r2SCAN run on Ru₃ThSi₂ (21-31) surface (space group P6/mmm) finished: specific surface energy = 1.97 J m-2
HSEsol run on Zn₁₆Cd₁₅CaSe₃₂ (space group I-4m2) finished: ρ_calc = 5.46 g cm⁻³, ΔE vs. competing phases = 28 meV per atom
r2SCAN run on C40 TaGe₂ finished: shear modulus G = 116 GPa, Young modulus = 282 GPa
r2SCAN run on Sc4Ir3Zn (space group I4/mmm) finished: volume = 16.9 Å³/atom
r2SCAN run on Mo₄Ta₅ (space group I4/mmm) finished: shear modulus G = 83 GPa, Young modulus = 223 GPa
r2SCAN run on Pd₂ZrCa (space group Fm-3m) finished: enthalpy of formation = -0.56 eV per atom
HSE06 run on β-Al₂SrO₄ (space group P6₃22) finished: calculated direct band gap = 5.40 eV; vs expt.: Al2SrO4 (P21): optical gap = 6.5 eV (onset of fundamental absorption in VUV spectra)
r2SCAN run on CdPt₅Si (113) surface (space group P4/mmm) finished: specific surface energy = 1.64 J m-2
r2SCAN run on ErFe3Ge2 (space group P6/mmm) finished: volume = 15.2 Å³/atom
the study of adsorption in HSE06+D4 (starting from r2SCAN's structures) run on Pd₂LaP₂ (103) surface (space group I4/mmm) finished: ΔE_H* (HSE06+D4) = -0.37 eV, E_ads of CO (HSE06+D4) = -0.61 eV, difference in adsorption energies (H minus CO) at the HSE06-D4 level = 0.24 eV
r2SCAN run on Y3U2Ru4 (space group C2/m) finished: ρ_calc = 10.72 g cm⁻³, ΔE vs. competing phases = 221 meV per atom, atomisation energy per atom = 5.66 eV per atom, electronic DOS g(E_F) = 0.80 per eV per atom
DFT (r2SCAN) run on Sc6ReO12 (space group R-3), start: r²SCAN finished: energy gap E_g of the r²SCAN calculation used as input to G₀W₀ = 0.44 eV
a search for hops corrected in HSE06 (with a learned potential, which alone relaxed some or all structures) run on Ga2TiO5 (space group Cmcm), ion: Cu, by: interstitial, directions: 1 (remark: here with no correction for the supercell's size) finished: copper interstitial migration energy along the most favorable pathway (HSE06) = 1.063 eV
r2SCAN run on Np2Ir3Ga (space group P63/mmc) finished: shear modulus G = 70 GPa, Young modulus = 186 GPa
r2SCAN run on Ba2BiSbO6 (space group R-3) finished: volume = 15.7 Å³/atom; vs expt.: volume = 15.66 Å³/atom (diffraction)
r2SCAN run on La5Nb2O12 (space group C2/m) finished: Wulff shape elongation = 1.48, ECS flatness = 1.149, relative area of the most exposed facet family in the Wulff construction = 52 %, mean specific surface energy of the Wulff polyhedron = 0.85 J m-2, 5 nm particle formation energy = -3.406 eV per atom, sphericity (Wulff construction) = 0.88